r²SCAN+rVV10 gives CuInTeS (space group I212121) a compression modulus of 62 GPa.
r²SCAN+rVV10 gives tetragonal In3AgP2Te2 (space group P-4m2, no. 115) a compression modulus of 56 GPa.
r2SCAN predicts that tetragonal potassium ozonide (space group I4/mcm, no. 140) has a compression modulus of 22 GPa.
r²SCAN+U predicts that monoclinic V2Cs4O7 (space group C2/m, no. 12) has a compression modulus of 30 GPa.
r²SCAN+D4 gives ScAsTe (space group Pnma) a compression modulus of 76 GPa.
r2SCAN predicts that orthorhombic Al2CoY (space group Cmcm, no. 63) has a compression modulus of 95 GPa.
r2SCAN predicts that TiGeO4 (space group P2/c) has a compression modulus of 248 GPa.
r2SCAN gives monoclinic nickel cobalt sulfide (space group C2/m, no. 12) a compression modulus of 94 GPa.
r2SCAN gives cubic aluminium fluoride a compression modulus of 136 GPa. As measured, AlF3 (R-3c) has a bulk modulus of 53.06 GPa (powder, 295 K, diamond-anvil X-ray diffraction).
r2SCAN predicts that CrCoIr2 (space group Pmm2) has a compression modulus of 234 GPa.
r²SCAN+rVV10 predicts that (NH4)2S5 (space group P21/c) has a compression modulus of 17 GPa.
r2SCAN predicts that rhombohedral BaNb2O11P2 (space group R-3m, no. 166) has a compression modulus of 86 GPa.